Computed values

BaPtZn3 (space group Pm-3m)
functional: DFT-PBEsol
atomic volume: 23.0 Å^3/atom

LaB4C4 (space group P-6m2), -1.2% (0001) biaxial strain
functional: PET-MAD-S 1.6 (machine-learned potential)
atomic volume: 12.6 Å^3/atom

Ti3FeTe6 (space group R-3)
functional: DFT-r2SCAN
atomic volume: 23.6 Å^3/atom

HfTaZr2Ge2 (space group P4mm)
functional: DFT (LDA)
atomic volume: 18.1 Å^3/atom

GaAl6NAs6 (space group Cm)
functional: GFN1-xTB (tight binding)
atomic volume: 20.1 Å^3/atom

LaFeGe3 (space group I4mm)
functional: PET-OMAD-S (machine-learned potential)
atomic volume: 18.2 Å^3/atom
measured: volume 19.01 Å³/atom (295 K, diffraction)

D022 VPt3
functional: rev-vdW-DF2
atomic volume: 14.7 Å^3/atom
measured: volume 14.36 Å³/atom (diffraction)

Bi2GeO5 (space group Cmc21), -2.4% uniaxial strain along [010]
functional: DFT-r2SCAN
atomic volume: 14.5 Å^3/atom
measured: unstrained Bi2GeO5 (Cmc21): volume 14.46 Å³/atom (diffraction)

Pt5Ag3 (space group Amm2), -0.5% biaxial strain in the (001) plane
functional: EAM (force field)
atomic volume: 15.2 Å^3/atom

Co15AgSn4 (space group P4/mmm)
functional: HISS
remark: doubtful
atomic volume: 14.6 Å^3/atom

Rb2FeF5 (space group P4/mmm), +1.5% uniaxial deformation along [001]
functional: PET-OMat-S (machine-learned potential)
atomic volume: 20.4 Å^3/atom
measured: unstrained Rb2FeF5 (Pnma): volume 16.48 Å³/atom (diffraction)

CsTlTaCl6 (space group P3m1), +3% (0001) biaxial strain
functional: r2SCAN-L
atomic volume: 29.7 Å^3/atom